DFT results

Compound  Space group  Theory  Result  measured
LuAgTe$_2$  P3m1  HSE06  theoretical least direct gap 2.50 eV  -
TlSn2F5  P3  r2SCAN  magnetic moment 0.0 μB/atom  -
sodium hexafluorotantalate  Fm-3m  r2SCAN  density 3.62 g/cm³; energy above competing phases -67 meV/atom; cohesive energy 5.26 eV/atom  -
hafnium titanate  P2/c  r2SCAN  formation energy -3.5 eV/atom  HfTiO4 (orthorhombic alpha-PbO2 type, disordered, Pbcn): formation enthalpy = -2034 kJ/mol (powder, 298 K, oxide-melt solution calorimetry with tabulated oxide enthalpies)